Simulation summary

PBE gives Sr2RuSnO6 in I4/m (+1.5% uniaxial strain along [110]) a magnetization M of 0.20 μ_B/atom.
PBEsol gives Fe3Si in Pm-3m a magnetization M of 1.52 μ_B/atom. In experiments on Fe3Si (Fm-3m), the saturation moment per atom is 1.2 μB (saturation magnetization).
LDA gives tetragonal Mn3PtN in P-4m2, tetragonal (-3.6% (001) biaxial strain) a magnetization M of 0.00 μ_B/atom.
PBEsol predicts that a two-dimensional structure of VWSe4 has a magnetization M of 0.11 μ_B/atom.
rSCAN predicts that tetragonal NiMo in P4/mmm, tetragonal (constrained to the NiCu lattice) has a magnetization M of 0.00 μ_B/atom.
LDA gives monoclinic H4FeNiO4 in P2/m, monoclinic a magnetization M of 0.60 μ_B/atom.
PBEsol gives monoclinic CrGa4 in C2/m, monoclinic (+1% (001) biaxial strain) a magnetization M of 0.00 μ_B/atom.
revPBE gives monoclinic FeCo2Te4 in C2/m, monoclinic a magnetization M of 0.24 μ_B/atom.
r2SCAN predicts that MoReTe4 in P-6m2 has a magnetization M of 0.16 μ_B/atom.
BLYP gives cubic Mn4N in Pm-3m, cubic (remark: doubtful) a magnetization M of 0.25 μ_B/atom. In the lab, it shows a saturation moment per atom of 0.234 μB (ε, 77 K).
r2SCAN gives PbVGe2 in P3m1 (on the lattice of PbSiGe2) (remark: doubtful) a magnetization M of 0.17 μ_B/atom.
PBEsol gives orthorhombic Fe3Co3Pt2 in Pmmm, orthorhombic (uniaxial [100] strain of +0.75%) a magnetization M of 1.76 μ_B/atom.
PBEsol predicts that WCo3 in Pm-3m has a magnetization M of 0.14 μ_B/atom.
LDA gives rhombohedral FeNi in R-3m, rhombohedral a magnetization M of 1.46 μ_B/atom. Experiment gives Fe0.5Ni0.5 (alloy, Fm-3m) a saturation moment per atom of 1.69 μB (experimental value quoted from Swartzendruber et al.).
AM05 predicts that Sr2FeBiO6 in Fm-3m (remark: not the ground state) has a magnetization M of 0.29 μ_B/atom.
PBE+rVV10L predicts that hexagonal MnNiP in P-62m, hexagonal has a magnetization M of 0.78 μ_B/atom.